DFT results

We ran PBE+D3(BJ) on ordered MgBr₀.₅Cl₁.₅ (C2/m) and found that its electron effective mass m* is 0.35 m0.

We ran DFT-PBEsol on Au (Fm-3m) and found that its density of electronic states g(E) within roughly 0.2 eV on either side of the Fermi level is 0.283 states/eV per atom, its Fermi velocity averaged over the Fermi surface is 13.38 10⁵ m/s, its modulus of rigidity (Hill average) is 24.59 GPa, its polycrystalline Young's modulus (Hill) is 70.50 GPa, its stiffness matrix element C11 is 195.1 GPa and its stiffness matrix element C12 is 168.0 GPa. Experimentally, it has a shear modulus of 28 GPa (fcc, polycrystal), a Young's modulus of 79 GPa (fcc, 293 K, annealed), a C11 of 186 GPa (fcc, single crystal, 298 K) and a C12 of 161 GPa.

When Sc₃GaGe (scandium gallium germanide) (Pm3̄m) is calculated with DFT-PBE, the ΔEf is -0.18 eV/atom.

When fluorite-type CoSi₂ (-1% equibiaxial strain in (001)) is calculated with vdW-DF, the density of electronic states g(E) within roughly 0.2 eV on either side of the Fermi level is 0.380 states/eV per atom, the Fermi velocity averaged over the Fermi surface is 6.956 10⁵ m/s, the total energy per atom referenced to zero strain is 1.371 meV per atom and the direction-averaged in-plane stress σip (positive for tension) is -1.724 GPa.

We ran DFT-PBEsol on MnAg₂GeS₄ (I4̄2m) (remark: not the ground state) and found that its electron effective mass m* is 0.14 m0.

When LiCuO (Cmme) is calculated with DFT-PBEsol, the lowest q = 0 optical phonon frequency ν_opt (minus sign if imaginary) is -129.9 cm-1.

When MnTa₂O₆ (manganese tantalum oxide) (P4₂/mnm) is calculated with DFT-PBEsol, the largest single-site spin moment (m_max) is 3.963 μB.

When Ga₃PSb₂ (P3m1) is calculated with DFT-r2SCAN, the calculated VBM–CBM gap is 0.00 eV.